Calculated properties

* cesium barium phosphide CsBaP in F4̄3m: SCAN+rVV10 (remark: doubtful) mean electron effective mass 0.27 m_e
* aluminum chromium nickel carbide AlCrNi₂C in P4/mmm: DFT-HSE06 formation energy -0.09 eV/atom
* Ge₂Bi₂Se₅, freestanding sheet, +0.5% equibiaxial in-plane strain: GW (G0W0 from PBEsol) calculated band gap 0.85 eV
* Ta-Co-Ir-Ni compound TaCoIrNi in Pmmm: DFT-r2SCAN (remark: without LO-TO splitting) highest zone-center phonon frequency 255 cm-1
* Cu-Ag-Al compound Cu₄AgAl₅ in P4/mmm: PET-OMat-S (machine-learned potential) lowest optical phonon at the zone centre (negative if imaginary) 35.35 cm⁻¹
* C₃H₉In in P4₂/n, at a pressure of 4.5 GPa: rVV10 (remark: doubtful) mean electron effective mass 0.90 m_e
* chromium copper zinc nitride CrCu₂ZnN in P4/mmm: DFT-r2SCAN net magnetic moment 0.60 μB/atom
* CsCl-type MgLa: DFT-PBEsol elastic constant C44 38.69 GPa, Poisson's ratio (Hill average) 0.261
* silver tin bismuth telluride Ag₂SnBiTe₄ in Imma, ordering with Imma symmetry, 62% of pairs unlike: DFT-PBEsol calculated band gap 0.00 eV
* Co-Cu-In compound Co₂Cu₃In₅ in P3m1: MS-B86bl density of states within about 0.2 eV of the Fermi level 0.523 states/eV per atom, spin polarisation near the Fermi level -31.95 %, largest spin moment on one atom 1.556 μB
* NaCl-type GaTe: LAK volume 26.8 Å³/atom; vs experiment: GaTe (C2/m): volume 29.94 Å³/atom (diffraction)
* cesium potassium chloride CsK₂Cl₃ in P3̄m1: AM05 bulk modulus 14 GPa
* Ta₂Mo₂S₇Te in P3m1: r²SCAN+D3(BJ) density of states within about 0.4 eV of the Fermi level 0.348 states/eV per atom
* Cu₃NbS₃Se in R3m: TASK calculated smallest direct gap 2.355 eV
* tetragonal Ca₃Mn₂O₇: TASK (remark: not the ground state) density of states within about 0.4 eV of the Fermi level 0.417 states/eV per atom, spin polarisation near the Fermi level 56.42 %, largest spin moment on one atom 2.933 μB
* palladium platinum silver oxide PdPt₂AgO₆ in Cmmm, (001) biaxial strain, ε = +2.4%: PET-MAD-S 1.6 (machine-learned potential) volume 11.9 Å³/atom
* NiAs-type MgSe: DFT-HSE06 calculated smallest direct gap 3.440 eV; vs experiment: MgSe (zincblende, F-43m): band gap 4.0 eV
* Cd₄MgPbSe₄Te₂ in Pmm2, at a pressure of 3 GPa: DFT-r2SCAN calculated smallest direct gap 1.574 eV
* lutetium tin telluride Lu₂SnTe in I4̄2d: DFT-r2SCAN volume 39.5 Å³/atom
* InS in Pnnm: mBJ (remark: doubtful) extinction coefficient at 589 nm 0.000
* Ca2ScAuS6 in Fm-3m: DFT-PBEsol density of states within about 0.2 eV of the Fermi level 0.551 states/eV per atom
* NiCu4S5 in I-4: MACE-MPA-0 (machine-learned potential) volume 17.7 Å³/atom
* Hf-Fe-Au compound Hf₅Fe₄Au in P4/mmm: MACE-MPA-0 (machine-learned potential) volume 16.3 Å³/atom
* HCoOCl in P63mc, spins up-down-up-down: DFT-HSE06 largest spin moment on one atom 2.573 μB, energy relative to the parallel start -2.257 meV per Co atom
* L12 VPd₃, all spins aligned parallel: N12 density of states within about 0.4 eV of the Fermi level 1.071 states/eV per atom, spin polarisation near the Fermi level 72.59 %, largest spin moment on one atom 1.278 μB
* Ni-Al compound NiAl₄ in I4/m, (001) biaxial strain, ε = +2.4%: DFT-r2SCAN volume 14.6 Å³/atom
* zirconium hafnium chromium nitride Zr₄HfCrN₆ in C2/m: WC density of states within about 0.4 eV of the Fermi level 0.320 states/eV per atom, spin polarisation near the Fermi level -14.37 %, largest spin moment on one atom 1.542 μB
* cobalt tantalum silicide Co₂TaSi₂ in I4/mmm, (100) biaxial strain, ε = +1.2%: SG4 calculated band gap 0.00 eV
* KHCl2 in R-3m: DFT-r2SCAN (remark: doubtful) hole mass (harmonic mean over directions) 2.032 m_e
* Ta-Pd-Au compound TaPd₂Au in I4/mmm: DFT-PBEsol density of states within about 0.2 eV of the Fermi level 0.601 states/eV per atom, mean Fermi velocity 3.514 10⁵ m/s, shear modulus (Hill average) 85.72 GPa, Young's modulus (Hill average) 228.9 GPa, elastic constant C11 298.8 GPa, elastic constant C12 214.7 GPa
* PbB₂SnO₆ in R3̄: DFT-PBEsol static dielectric constant 14.7
* ScOI in C2/m, (100) biaxial strain, ε = -3%: rVV10 volume 21.7 Å³/atom